* SnGeCr2Te6, atomically thin sheet: SCAN (remark: doubtful) electron affinity 4.52 eV
* ordered Ta0.5Nb0.5C in P4/mmm, tetragonal: PET-OMat-S (machine-learned potential) c44 130.4 GPa
* Ag2MgC2O6 in P-1: SevenNet-l3i5 (machine-learned potential) V/N 11.6 Å³ per atom
* In2GaAlN4 in P3m1, trigonal: DFT (PBE) lattice parameter along the a axis 3.367 angstrom, cell parameter along the c axis 11.06 angstrom
* Ru2RhCoAl4 in P4/mmm: SevenNet-0 (machine-learned potential) Hill-averaged shear modulus GH 56.60 GPa, Young's modulus (Voigt–Reuss–Hill average) 152.8 GPa, c11 234.2 GPa, c12 135.8 GPa, c13 139.8 GPa, c33 224.8 GPa
* BaSn5 in P6/mmm, (11-20) surface, 10.7 Å film: DFT-LDA (remark: doubtful) density of states within about 0.2 eV of the Fermi energy 0.425 states/eV per atom
* molysite (FeCl3) in R-3, sheet, 1 layer: DFT-LDA (remark: not the ground state) largest single-site spin moment (m_max) 3.679 Bohr magnetons
* Rb2KAsCl3F3 in Fmm2, orthorhombic: r2SCAN meta-GGA mean shortest distance from Cl to any other atom 2.621 angstrom
* NiCu in C2/m: DFT (PBE) lattice parameter along the a axis 8.345 angstrom, length of lattice vector b 2.520 angstrom, cell parameter along the c axis 4.388 angstrom, density 8.932 g/cm³, avg. NN distance rNN 2.480 angstrom, interaxial angle β in the conventional cell 99.96 °
* γ-TiCu in P4/nmm: DFT-LDA V/N 13.3 Å³ per atom; vs experimental value: volume = 14.22 Å³/atom (diffraction)
* Si2CGe in P3m1, trigonal: MACE-MPA-0 (machine-learned potential) (remark: doubtful: it relaxed to a cell whose proportions differ from the given one's by over 8%) V/N 14.7 Å³ per atom
* Rb2Cd8As5P in Pm, monoclinic: SevenNet-l3i5 (machine-learned potential) bulk modulus B 29 GPa